How well do first-principles methods describe C4H8Cl2GeO2 (C2/c)?

Volume
- calculated, r2SCAN+rVV10: 10.96 Å³/atom
- expt.: 11.36 Å³/atom (173 K, diffraction)